BaSnBi2 (space group Cmcm), +2% biaxial strain in the (100) plane | MACE-MPA-0 (machine-learned potential) | volume 36.3 Å³ per atom
WSTe (space group P63mc, No. 186) | optB88-vdW | volume 22.2 Å³ per atom
C4H12I4N2 (space group P-1), at 3 GPa | HSE06 | volume 12.8 Å³ per atom [experiment: C4H12I4N2 (P-1) at ambient pressure: volume 14.74 Å³/atom (295 K, diffraction)]
WSnS2Se2 (space group P3m1, No. 156) | rev-vdW-DF2 | volume 21.9 Å³ per atom
NbTiIr6 (space group P-6m2) | PBEsol | volume 14.4 Å³ per atom
Y4PtTe3 (space group Cmmm) | PBEsol | volume 27.4 Å³ per atom
Cs2MoI3Br3 (space group P-3m1, No. 164), -1% biaxial strain in the (0001) plane | PET-OMat-S (machine-learned potential) | volume 41.8 Å³ per atom
Cd2Sn2HgTe5 (space group P-1, No. 2), P-1 order with 56% unlike pairs | PBEsol | volume 28.4 Å³ per atom
Ta2Pb (space group I4/mmm, No. 139) | MS-B86bl | volume 19.6 Å³ per atom
ZrNb2Ti3Ge2Si (space group Amm2, No. 38), -1.2% biaxial strain in the (010) plane | PET-OMat-S (machine-learned potential) | volume 16.7 Å³ per atom
ordered Ba0.5Sr0.5O2 (space group C2/m, No. 12), at 12 GPa | LDA | volume 13.2 Å³ per atom
CuCr4AlSe8 (space group F-43m, No. 216), -2% uniaxial strain along [110] | PBEsol | volume 19.8 Å³ per atom
epsilon-FeSi (space group P213, No. 198), -4.5% biaxial strain in the (110) plane | PBEsol | volume 10.1 Å³ per atom
alpha-CF4 (space group C2/c, No. 15) | rVV10 | volume 12.6 Å³ per atom [experiment: volume 13.28 Å³/atom (diffraction)]
Ba2Ca2PBiS (space group I4mm, No. 107) | PBEsol | volume 32.5 Å³ per atom
SbB2N3 (space group P63/m) | rVV10 | volume 12.0 Å³ per atom
C5H4N2O2 (space group P21/m), -1% uniaxial strain along [010] | HSE06+D3 | volume 9.7 Å³ per atom [experiment: unstrained C5H4N2O2 (P21/m): volume 10.17 Å³/atom (293 K, diffraction)]
Pt4Ag3 (space group R3, No. 146) | EAM (force field) | volume 15.2 Å³ per atom
Cd2SnZn2Te5 (space group Cm, No. 8) | r2SCAN (remark: doubtful: this method may have relaxed the cell to another structure than the given one) | volume 33.6 Å³ per atom
B2 MnPd (space group Pm-3m) | LDA (remark: not the ground state) | volume 13.9 Å³ per atom [experiment: volume 15.63 Å³/atom (diffraction)]
La2Li3AlGa4 (space group P-4m2, No. 115) | PET-OMat-S (machine-learned potential) | volume 20.4 Å³ per atom
NbW3S4Se4 (space group P-6m2, No. 187) | r2SCAN+D3(BJ) | volume 19.5 Å³ per atom
ZnY2Pd3 (space group P4/mmm, No. 123), -2% biaxial strain in the (001) plane | HSE06 | volume 18.8 Å³ per atom
W5Mo (space group C2/m, No. 12) | PBEsol | volume 15.6 Å³ per atom
IrSiP (space group Pmn21), +0.75% biaxial strain in the (010) plane | PBEsol | volume 15.1 Å³ per atom
HgCd3Se3Te (space group P3m1, No. 156) | PET-OMat-S (machine-learned potential) | volume 31.6 Å³ per atom
MgIn2 (space group I4/mmm, No. 139) | LDA | volume 22.4 Å³ per atom
CoSn (space group Pm-3m) | HSE06 | volume 15.6 Å³ per atom
TaNb3Co8Al4 (space group Pm-3m, No. 221) | PBEsol | volume 12.8 Å³ per atom
CI4 (space group I-42m, No. 121), +1.6% uniaxial strain along [110] | HSE06+D3 | volume 41.1 Å³ per atom
Pt7Cu (space group Fm-3m, No. 225), +3% biaxial strain in the (001) plane | GFN1-xTB (tight binding) | volume 17.0 Å³ per atom [experiment: unstrained Pt7Cu (Fm-3m): volume 14.77 Å³/atom (diffraction)]
In3GaTeSe3 (space group Pm, No. 6), Pm order with 39% unlike pairs | PET-OMAD-S+D3(BJ) (machine-learned potential) | volume 27.6 Å³ per atom